First-principles data

## RuAl$_2$(1 1 0) (I4/mmm), 8.8 Å thick
PBE results
work function: 4.3 eV

## PdPt$_5$Ge$_3$(0 1 0) (Amm2), 5.9 Å thick
PBEsol results
work function: 5.1 eV

## CuInTe$_2$ (P-4m2), nanosheet, 2L
HSE06 results
theoretical electronic band gap: 1.3 eV
lab value: bulk CuInTe2 (I-42d): band gap 1.0 eV

## Ga$_2$Al$_2$PN$_3$(1 1 0) (Fmm2), 7.2 Å thick
HSE06@PBE results
CBM depth below vacuum: 3.7 eV

## Sr5Ta2Nb2O15 (P-3m1)
HSE06@PBE results
theoretical electronic band gap: 5.0 eV

## TiMoAl$_4$(1 0 0) (P2/m), 6.1 Å thick
EAM (force field) results
surface energy: 1.5 J/m²

## full-Heusler Co$_2$FeAl(1 1 0), 6.0 Å thick
WC results
remark: doubtful: it includes the strain energy of another functional's geometry
surface energy: 2.8 J/m²

## Cd$_3$ZnTeSSe$_2$ (Cm)
PBEsol results
incompressibility: 52 GPa

## Al$_2$SiO$_5$(0 0 1) (Cmcm), 13.6 Å thick
PBEsol results
average nearest-neighbor distance: 1.777 Å
vertical distance between the film's topmost and bottommost nuclei: 12.06 Å
smallest interatomic separation: 1.633 Å

## beta-InSe, sulfur-on-selenium substitution, 1-in-16 replacement
PBE+D3 results
remark: doubtful: it includes the strain energy of another functional's geometry
energy of substitution: -0.1 eV

## WMo$_2$Si$_6$ (C222)
r²SCAN results
average volume per atom: 13 Å3/atom

## CaCN2 (R-3m), (11-20) surface, 7.4 Å film
revPBE results
ionisation energy: 4.4 eV

## Ta$_2$TiVC$_4$ (C2/m)
PET-OMAD-S (machine-learned potential) results
remark: without LO-TO splitting
highest phonon wavenumber at q = 0 (without LO–TO splitting): 710 cm-1

## ceria (CeO2) (Fm-3m)
r²SCAN results
theoretical widest DOS gap near the Fermi level E$_F$: 2.144 eV
theoretical energy separation between the highest filled and lowest empty states: 2.144 eV
lab value: band gap 3.2 eV (bulk)

## Heusler LiPd2Ge (Fm-3m)
r2SCAN+rVV10 results
remark: doubtful: it includes the strain energy of another functional's geometry
ΔH$_f$: -0.6 eV per atom

## Ge$_2$PbC$_3$ (P3m1), nanosheet, 1L
LDA results
remark: doubtful: it includes the strain energy of another functional's geometry
ΔH$_f$: 0.9 eV per atom

## H5As3O10 (P-1)
r2SCAN+D3(BJ) results
lattice parameter a: 4.681 Å
lattice parameter b: 5.650 Å
unit-cell parameter c: 7.123 Å
ρ: 3.623 g/cm3
average nearest-neighbor distance: 1.306 Å
average bond length from As to its 4 closest atoms: 1.739 Å
lab value: a = 7.27, b = 5.7, c = 4.67 Å (on the paper's own axes)

## Ga$_3$Al$_2$PSb$_4$(1 0 0) (Imm2), 8.5 Å thick
PBEsol results
ionisation energy: 4.7 eV

## Pb$_2$SnSeTe$_2$(10-10) (P-3m1), 11.8 Å thick
LDA results
ionisation energy: 4.6 eV

## In3Al2As2Sb3 (Imm2), (100) surface, 4.4 Å film
rev-vdW-DF2 results
ionisation energy: 4.9 eV

## Li$_2$Zn$_2$AsP (P-4m2)
PBE results
average volume per atom: 17 Å3/atom

## RuIrO$_4$ (P-42$_1$m)
r²SCAN results
lattice parameter a: 4.493 Å
unit-cell parameter c: 6.294 Å
ρ: 9.338 g/cm3
average nearest-neighbor distance: 1.953 Å
smallest interatomic separation: 1.944 Å

## WTaS3Se (P3m1), neutral S-on-Ta antisite (next to 6 S), 36-atom cell
r2SCAN+D3(BJ)-ATM+SOC results
DOS within ~0.4 eV of E$_F$: 0.259 states/eV per atom

## SnTe (R-3m), sheet, 2 layers
PBEsol results
ionisation energy: 4.3 eV